First-principles data

Q: What does PET-OMat-S (machine-learned potential) give for TiNbSb [P4/nmm, tetragonal]?
A: The average volume per atom is 18.9 Å3/atom.

Task: estimate the SevenNet-0 (machine-learned potential) result for Zr2PtGe2 [C2/m, monoclinic].
Answer: average volume per atom 18.5 Å3/atom

Q: What does DFT-r2SCAN give for Co2Pt2Ni3 [R-3m]?
A: The average volume per atom is 12.3 Å3/atom.

Task: estimate the spline MEAM (force field) result for Ta [P6_3/mmc, hexagonal].
Answer: average volume per atom 19.0 Å3/atom
Measurements on Ta (P-421m) find a volume of 18.44 Å³/atom (295 K, diffraction).

Q: What does PET-OMAD-S (machine-learned potential) give for PtCu5 [C2/m, monoclinic]?
A: The average volume per atom is 12.0 Å3/atom.

Task: estimate the DFT-r2SCAN result for SrCa3MgZn3 [Fmmm, orthorhombic].
Answer: average volume per atom 27.1 Å3/atom

Task: estimate the DFT-r2SCAN result for SmCoSb2 [P4/nmm].
Answer: average volume per atom 23.9 Å3/atom

Q: What does PET-OMat-S (machine-learned potential) give for Zr2NiGe2 [C2/m, monoclinic]?
A: The average volume per atom is 17.0 Å3/atom.

Q: What does DFT-r2SCAN give for YTaO4 [I41/amd]?
A: The average volume per atom is 14.7 Å3/atom.
Experiment gives YTaO4 (P2/c) a volume of 12.25 Å³/atom (diffraction).

Q: What does HISS give for GdScO3 [Pnma, orthorhombic]?
A: The average volume per atom is 12.4 Å3/atom.
In experiments on it, the volume is 12.47 Å³/atom (diffraction).

Task: estimate the DFT-PBEsol result for KCuC2 [P4/mmm, tetragonal].
Answer: average volume per atom 21.9 Å3/atom
As measured, KCuC2 (P42/mmc) has a volume of 22.92 Å³/atom (diffraction).

Task: estimate the PET-OMat-S (machine-learned potential) result for Ta6FeIr [Pm-3, cubic].
Answer: average volume per atom 16.9 Å3/atom